Q: What does hybrid DFT (HSE06) give for TaPd6Al [P4/mmm]?
A: The volume is 14.8 Å³ per atom.

Q: What does rVV10 give for BaAl₂SnO₆ [P3̄m1]?
A: The volume is 13.3 Å³ per atom.

Task: estimate the r²SCAN+SOC result for TiRh₃ [P6₃/mmc].
Answer: volume 14.0 Å³ per atom
In experiments on TiRh3 (Pm-3m), the volume is 13.96 Å³/atom (diffraction).

Q: What does DFT (PBEsol) give for Cd₆ZnSe₃Te₄ [R3m]?
A: The volume is 30.6 Å³ per atom.

Q: What does PET-OMat-S (machine-learned potential) give for In₅AlP₄Bi₂ [P3m1]?
A: The volume is 29.2 Å³ per atom.

Task: estimate the hybrid DFT (HSE06) result for Ga2AsSb [I-42d].
Answer: volume 25.8 Å³ per atom

Task: estimate the WC result for Mg₃ZnO₄ [P6̄m2] (at 3 GPa).
Answer: volume 11.0 Å³ per atom

Q: What does PET-MAD-S 1.6 (machine-learned potential) give for BeZn₄Se₅ [I4̄m2]?
A: The volume is 21.6 Å³ per atom.